Cl2IRb (space group P2_1/c, no. 14) was studied in r²SCAN+rVV10, where its computed E_gap equals 2.55 eV. As3LaNi3OSr (space group P4/nmm, no. 129) was studied in r2SCAN meta-GGA, where its ratio of the second-smallest to the smallest plasma frequency equals 15.5. NNbO2Sr (space group I4cm, no. 108) was studied in HSE06 hybrid DFT, where its computed E_gap equals 2.66 eV. Experimentally, NNbO2Sr (alloy, I4/mcm) has a band gap of 1.9 eV (optical absorption edge). Within r²SCAN+rVV10, TlPt2S3 (space group P63mc) is found to have a static dielectric constant κ of 16.3. Ca3BC2 (space group P4/mmm) was studied in r2SCAN meta-GGA, where its mass density equals 2.34 g/cm³, its atomization energy per atom equals 4.73 eV per atom and its D(EF) equals 0.239 per eV per atom. LiO3Sb (space group C2/m, no. 12) was studied in r2SCAN meta-GGA, where its high-frequency dielectric constant equals 3.26, its frequency of the lowest Γ-point optical mode equals 143 cm^-1, its wavenumber of the highest vibrational mode at the Brillouin zone center with TO–LO splitting equals 734 cm^-1, its lowest IR-active phonon frequency equals 263 cm^-1 and its birefringence in the static limit equals 0.77. α-Be17Ti2 was studied in r2SCAN meta-GGA, where its average volume per atom equals 8.8 Å^3/atom. Within HSE06 hybrid DFT, ZnC2PH6Cl (space group Cmc2_1, no. 36) is found to have a computed Eg^dir of 3.91 eV. Within r²SCAN with independent particles and HSE06's gap, CaAsS3 (space group P21/c) is found to have an independent-particle electronic dielectric constant of 5.71, an Abbe value of 12.5, a spread of the absorption onset energy E_onset between polarisations of 0.10 eV, a photovoltaic efficiency limit for an absorber thickness of 500 nm of 2.0 % and an absorption coefficient at 589 nm of 0.00 per μm. ordered K1.5Na0.5WO4 (space group P-3m1, no. 164) was studied in r2SCAN meta-GGA, where its net spin moment equals 0.00 μB/atom. NaB3O5 (space group I-42d) was studied in r²SCAN+rVV10, where its static dielectric constant κ equals 4.2. Within the Wannier-Mott model (on r²SCAN's masses and permittivity), BiSBr (space group Pnma) is found to have a Wannier-Mott exciton radius of 12.8 angstrom and a Wannier-Mott exciton binding energy of 0.071 eV.